Calculated properties

We ran LDA on the (100) tetragonal ordered In$_{0.6}$Ga$_{0.4}$As surface (space group No. 119) (6.4 Å slab) and found that its E$_{vac}$ − E$_{VBM}$ is 4.96 eV.
Experiment gives the (110) surface of GaP (F-43m) an ionisation energy of 5.98 eV (single crystal, (110) face, 1x1 surface). We ran PBE+D3 on the (110) gallium phosphide surface (11.5 Å slab) and found that its E$_{vac}$ − E$_{VBM}$ is 5.31 eV.
As measured, ZnO (P63mc) has an ionisation energy of 7.7 eV (hole-blocking layer, quoted as HOMO level). We ran PBE on the (001) surface of rock-salt ZnO (space group Fm-3m) (6.4 Å film) and found that its E$_{vac}$ − E$_{VBM}$ is 5.20 eV.
We ran PBEsol on the (11$\bar{2}$0) trigonal ordered Cd$_{0.5}$Zn$_{0.5}$Se surface (space group No. 156) (8.3 Å slab) and found that its E$_{vac}$ − E$_{VBM}$ is 5.84 eV.
We ran HSE06@PBE on the (001) surface of HfNF (space group P-1) (15.9 Å film) and found that its E$_{vac}$ − E$_{VBM}$ is 6.12 eV.
Experimentally, CsCl (Pm-3m) has an ionisation energy of 7.71 eV (photoelectric threshold). We ran HSE06@PBE on the (110) cubic cesium chloride surface (space group No. 221) (14.0 Å slab) and found that its E$_{vac}$ − E$_{VBM}$ is 6.45 eV.
We ran PBEsol on the (100) surface of KCu3S2 (space group C2/m) (13.2 Å film) and found that its E$_{vac}$ − E$_{VBM}$ is 3.41 eV.
When the (110) surface plane of vacancy-ordered double perovskite cesium hexachloroplumbate(IV) (space group No. 225) (7.6 Å slab) is calculated with PBE, the E$_{vac}$ − E$_{VBM}$ is 7.28 eV.
We ran LAK on the (010) orthorhombic AlIn$_{2}$P$_{3}$ surface (space group No. 44) (18.2 Å slab) and found that its E$_{vac}$ − E$_{VBM}$ is 5.70 eV.
When a (11-20) slab of In2GaAlSb4 (space group P3m1) (4.5-Å-thick slab) is calculated with LDA, the E$_{vac}$ − E$_{VBM}$ is 5.20 eV.
When the (110) tetragonal AgLiCl$_{2}$ surface (space group No. 123) (13.3 Å slab) is calculated with PBEsol, the E$_{vac}$ − E$_{VBM}$ is 4.84 eV.
When the (010) surface of HfZrO4 (space group Pc) (10.1 Å film) is calculated with LDA, the E$_{vac}$ − E$_{VBM}$ is 7.21 eV.
We ran PBE on a freestanding sheet of Zr$_{4}$S$_{6}$TeSe and found that its E$_{vac}$ − E$_{VBM}$ is 5.47 eV.
When MoS2 (2H monolayer, P63/mmc) is measured, the ionisation energy is 6.02 eV (monolayer, UPS). When a sheet of 3R-MoS2 (space group R3m) (2 layers) is calculated with LDA (remark: doubtful), the E$_{vac}$ − E$_{VBM}$ is 5.56 eV.
When the (11$\bar{2}$0) trigonal ordered AlAs$_{0.5}$Sb$_{0.5}$ surface (space group No. 156) (8.4 Å slab) is calculated with PBE, the E$_{vac}$ − E$_{VBM}$ is 4.99 eV.
We ran vdW-DF-cx on a sheet of WMoS4 (space group Cm) (1 layer) and found that its E$_{vac}$ − E$_{VBM}$ is 5.99 eV.
When the (010) orthorhombic LiNaH$_{4}$N$_{2}$ surface (space group No. 43) (6.3 Å slab) is calculated with HSEsol, the E$_{vac}$ − E$_{VBM}$ is 4.84 eV.
We ran PBE on a freestanding sheet of GeBiSbTe4 (space group R3m) (number of layers: 1) (remark: doubtful) and found that its E$_{vac}$ − E$_{VBM}$ is 5.23 eV.
When the (10$\bar{1}$0) trigonal InSc$_{2}$N$_{3}$ surface (space group No. 164) (8.5 Å slab) is calculated with r2SCAN, the E$_{vac}$ − E$_{VBM}$ is 3.76 eV.
When the (110) cubic scandium nitride surface (9.5 Å slab) is calculated with LDA, the E$_{vac}$ − E$_{VBM}$ is 3.65 eV.
In the lab, GaS (P63/mmc) shows an ionisation energy of 6.5 eV. We ran HSE06@PBE on a freestanding sheet of hexagonal gallium(II) sulfide (space group No. 187) (4-layer-thick film) and found that its E$_{vac}$ − E$_{VBM}$ is 6.18 eV.
When the (11$\bar{2}$0) trigonal Cd$_{2}$CaP$_{2}$ surface (space group No. 164) (6.5 Å slab) is calculated with PBE, the E$_{vac}$ − E$_{VBM}$ is 4.50 eV.
When a freestanding sheet of Cr$_{4}$O$_{4}$Br$_{3}$Cl is calculated with r2SCAN (remark: doubtful), the E$_{vac}$ − E$_{VBM}$ is 6.05 eV.
When a film, in (110) orientation, of indium antimonide (≈9 Å thick, Sb → P substitution at the outermost Sb sites) is calculated with PBEsol, the E$_{vac}$ − E$_{VBM}$ is 4.87 eV.